BaMnAs2O8 (C2/m, #12)
functional: DFT (PBEsol)
largest atomic spin magnetic moment: 2.663 μ_B

CsMnBr3 (P63/mmc, #194), biaxially strained by -1% in the (0001) plane
functional: r2SCAN meta-GGA
remark: not the ground state
largest atomic spin magnetic moment: 4.597 μ_B
orbital moment of the most magnetic element: 0.013 μ_B
total energy per atom referenced to zero strain: 0.769 meV per atom
mean in-plane normal stress in the tension-positive convention: -0.380 GPa
observed: unstrained CsMnBr3 (P63/mmc): ordered moment 3.3 μB (for Mn, extrapolated to 0 K, by neutron scattering)

MgV2ZrO6 (R3, #146), in the ferromagnetic phase
functional: HSE06 hybrid DFT
largest atomic spin magnetic moment: 1.869 μ_B

RbCrS2O8 (P-3)
functional: HSE06 hybrid DFT
largest atomic spin magnetic moment: 2.848 μ_B

PbFe4As10O22 (P-1)
functional: DFT-LDA
remark: not the ground state
largest atomic spin magnetic moment: 3.659 μ_B

IrF4 (Fdd2, #43), pressurized to 5 GPa
functional: DFT (PBEsol)
remark: doubtful: differences from other cells or methods may come from unequal k-meshes, smearings or other settings
largest atomic spin magnetic moment: 0.439 μ_B

SrCrO2 (P4/mmm, #123), biaxially strained by +1% in the (100) plane
functional: DFT (PBEsol)
largest atomic spin magnetic moment: 2.824 μ_B
total energy per atom referenced to zero strain: 1.852 meV per atom
mean in-plane normal stress in the tension-positive convention: 2.477 GPa

C12H20CoN2O12 (C2/m, #12), pressurized to 0.5 GPa
functional: vdW-DF-C09
largest atomic spin magnetic moment: 2.647 μ_B

CrPt2In (P4/mmm, #123), biaxially strained by -1.2% in the (001) plane
functional: MN15-L
largest atomic spin magnetic moment: 4.001 μ_B

Cs2KTbCl6 (Fm-3m, #225)
functional: DFT (PBEsol)
largest atomic spin magnetic moment: 5.857 μ_B

Heusler FeCo2Ge (Fm-3m), -1% biaxial strain in the (001) plane
functional: PBEsol+SOC
largest atomic spin magnetic moment: 2.737 μ_B
maximum magnitude of the site-projected orbital moment: 0.067 μ_B

BaCoSe2O8 (R-3, #148), UUD spin structure
functional: r2SCAN meta-GGA
largest atomic spin magnetic moment: 2.598 μ_B
energy relative to the state initialized with parallel spins: 0.948 meV per Co atom

Ge2MnSe4 (C2/m, #12), 120-degree spiral spin configuration
functional: optB86b-vdW
largest atomic spin magnetic moment: 2.918 μ_B

wolframite-type MnMoO4, biaxially strained by -0.75% in the (001) plane
functional: LC-ωPBE
largest atomic spin magnetic moment: 4.535 μ_B

Cs4NiO4 (C2/m, #12)
functional: r2SCAN meta-GGA
largest atomic spin magnetic moment: 0.966 μ_B

Cs2NaMnH6 (P-3m1), +3% biaxial strain in the (0001) plane
functional: HSE06 hybrid DFT
largest atomic spin magnetic moment: 2.141 μ_B

TaNbVO6 (Cm, #8), UUD spin structure
functional: SOGGA
largest atomic spin magnetic moment: 2.401 μ_B
energy relative to the ferromagnetically initialized solution: 5.193 meV per V atom

RaMoF6 (R-3m, #166)
functional: r2SCAN meta-GGA
largest atomic spin magnetic moment: 1.738 μ_B

β-O (R-3m, #166), biaxially strained by +2% in the (0001) plane
functional: rVV10
largest atomic spin magnetic moment: 0.646 μ_B
total energy per atom referenced to zero strain: 0.412 meV per atom
mean in-plane normal stress in the tension-positive convention: 0.173 GPa

Hf2ZrVO8 (Pmm2, #25)
functional: DFT (PBEsol)
remark: doubtful
largest atomic spin magnetic moment: 0.945 μ_B

ErLa2O4Cl (P4/mmm, #123)
functional: HSE06 hybrid DFT
remark: not the ground state
largest atomic spin magnetic moment: 2.959 μ_B

RbCr5S8 (C2/m, #12), biaxially strained by +0.5% in the (001) plane
functional: mTASK
largest atomic spin magnetic moment: 3.417 μ_B

LaMnSbO6 (P312), +2% biaxial strain in the (0001) plane
functional: DFT (PBEsol)
largest atomic spin magnetic moment: 2.712 μ_B
E_MAE (easy axis > 0): 0.006 meV per atom
MAE density (easy axis if positive): 0.072 MJ/m³
orbital moment of the most magnetic element: -0.024 μ_B
total energy per atom referenced to zero strain: 8.589 meV per atom
mean in-plane normal stress in the tension-positive convention: 5.403 GPa

C14H24N2NiO15P4 (C2/c, #15), biaxially strained by -1% in the (001) plane
functional: r2SCAN meta-GGA
largest atomic spin magnetic moment: 1.687 μ_B